Calculated properties

Si₃GeSn₂ (Cm)
functional: PET-OMAD-S (machine-learned potential)
average volume per atom: 24.6 A^3/atom

Mg3CdO4 (Pm-3m)
functional: DFT-PBEsol
ρ: 4.875 g/cm^3
mean nearest-neighbor separation: 2.198 Å
a: 4.396 Å
average bond length from Mg to its 6 closest atoms: 2.198 Å
average bond length from Cd to its 6 closest atoms: 2.198 Å

LaSO (Cmce), (110) surface, 5.4 Å film
functional: HSE06+D3(BJ)
IP: 4.62 eV

Hf2ZrSi3N8 (P1)
functional: DFT-PBE
directionally averaged hole effective mass (harmonic mean): 1.599 m_0

PtTiSi (Pnma), arsenic substituting for silicon (As_Si), x_As = 25%
functional: PW91
remark: doubtful
net μ_spin per cell: 0.290 μ_B
largest local spin magnetic moment μ_spin: 0.063 μ_B

Li4H8O4Br3Cl (Pm)
functional: DFT-PBEsol
Voigt–Reuss–Hill shear modulus: 15.98 GPa
polycrystalline Young's modulus (Hill): 40.20 GPa
highest zone-center phonon frequency of the computed cell: 3352 cm-1
mixing energy relative to LiH₂OCl and LiH₂OBr in the Cmcm structure: 1.577 meV/atom
Poisson's ratio from the Hill-averaged bulk and shear moduli: 0.258
isotropic aggregate VP: 4.319 km/s

β-Sn3N4 (P63/m)
functional: PET-OMAD-S (machine-learned potential)
lowest zone-center optical phonon frequency (negative if imaginary): -267.4 cm-1

NiCoF₄ (Cmmm), (010) slab, thickness t = 6.7 Å
functional: DFT-PBE
largest local spin magnetic moment μ_spin: 2.713 μ_B
near-Fermi-level density of states (DOS, window half-width ≈ 0.2 eV): 1.112 states/eV per atom
spin polarisation of the electronic states near the Fermi level: -100 %

Zn₅MgO₆ (R3), neutral zinc-site vacancy (V_Zn) (site 3 of 3), 24-atom cell, μi = μi(pure element)
functional: DFT-PBEsol
E_f: 5.70 eV

zinc-blende AlAs (F-43m), (110) surface, 6.1 Å film
functional: rSCAN
remark: doubtful: it includes the strain energy of another functional's geometry
surface energy per unit area: 0.90 J m-2

bcc W, (110) slab, thickness t = 13.5 Å
functional: DFT-PBE
remark: doubtful: it includes the strain energy of another functional's geometry
surface energy per unit area: 3.29 J m-2
experimental value: W (Im-3m): mean surface energy 2.8 J/m² (solid-vapor surface)

zinc-blende BeSe (F-43m), sulfur substituting for selenium (S_Se), site fraction 1/27
functional: MACE-MPA-0 (machine-learned potential)
substitutional energy: -0.41 eV

IrLi (P-6m2)
functional: DFT-PBEsol
a: 2.638 Å
unit-cell parameter c: 4.363 Å
experimental value: a = 2.65, c = 4.399 Å (hexagonal, isostructural to LiRh (P-6m2), powder XRD)

Co2AlPb2 (P-3m1), (10-10) surface, 10.4 Å film
functional: DFT (LDA)
near-Fermi-level density of states (DOS, window half-width ≈ 0.2 eV): 0.957 states/eV per atom

Ga₂InAlO₆ (R3)
functional: DFT-PBE
transverse wave speed cT in a polycrystalline solid: 3.781 km/s
ΘD (elastic): 575.3 K

AlScN₂ (P3m1), (11-20) slab, thickness t = 8.3 Å
functional: DFT-r2SCAN
surface energy per unit area: 1.55 J m-2

In₂AlScO₆ (Cm)
functional: MACE-MPA-0 (machine-learned potential)
remark: doubtful: this method may have relaxed the cell to another structure than the given one
formation energy from the elements: -2.45 eV atom⁻¹

ZrPtSi2 (Pmn21), (100) surface, 4.1 Å film
functional: DFT-PBEsol
near-Fermi-level density of states (DOS, window half-width ≈ 0.2 eV): 0.475 states/eV per atom

anti-CdCl2-type Cs₂O, (11-20) slab, thickness t = 4.1 Å
functional: DFT-PBEsol
electron affinity (EA): 1.23 eV
experimental value: Cs2O (R-3m): electron affinity 0.6 eV (approximate)

Ni₂CeSiGe (I4mm)
functional: DFT-r2SCAN
near-Fermi-level density of states (DOS, window half-width ≈ 0.2 eV): 1.147 states/eV per atom

WMo₃Se₆Te₂, two-dimensional crystal
functional: DFT-PBEsol
remark: doubtful
electron affinity (EA): 3.59 eV

LiInO2 (I41/amd)
functional: DFT-PBEsol
a: 4.337 Å
unit-cell parameter c: 9.273 Å
experimental value: a = 4.316, c = 9.347 Å (tetragonal, α-LiFeO2 type, X-ray diffraction)

Al₉AuCoCa (P-6m2)
functional: DFT-PBEsol
near-Fermi-level density of states (DOS, window half-width ≈ 0.4 eV): 0.348 states/eV per atom

SiGe5 (I-4m2), (100) surface, 6.0 Å film, hydrogen-capped
functional: HSE06@PBE
IP: 4.94 eV

1T-PtSe₂, two-dimensional crystal, 3-layer slab
functional: vdW-DF-C09
IP: 4.99 eV

InTe (R3m), two-dimensional crystal, 2-layer slab
functional: PBE+D3(BJ)
IP: 4.99 eV

Sn₂CuAu (P-3m1)
functional: DFT-PBE
near-Fermi-level density of states (DOS, window half-width ≈ 0.2 eV): 0.340 states/eV per atom
average vF: 11.04 10⁵ m/s

Ta₂SSe₃ (P3m1), iodine substituting for selenium (I_Se) (site 3 of 3), site fraction 1/12
functional: PET-MAD-S 1.6 (machine-learned potential)
remark: doubtful: it includes the strain energy of another functional's geometry
substitutional energy: 0.41 eV

B1 SrO, nitrogen substituting for oxygen (N_O), site fraction 1/16
functional: DFT (LDA)
substitutional energy: 5.74 eV

Sb4S3Te3 (C2/m), (010) surface, 6.1 Å film
functional: revPBE
remark: doubtful: the gap is so narrow that the bands may be crossed or inverted
theoretical Eg (direct): 0.046 eV

CrCS (Pmn21), neutral C vacancy, 24-atom cell, from the pure elements
functional: DFT-r2SCAN
remark: doubtful: it includes the strain energy of another functional's geometry
E_f: -1.21 eV

Cd₃S₂Se (Cm), neutral selenium-site vacancy (V_Se) (site 2 of 2), 36-atom cell, μi = μi(pure element)
functional: DFT-PBEsol
E_f: 2.50 eV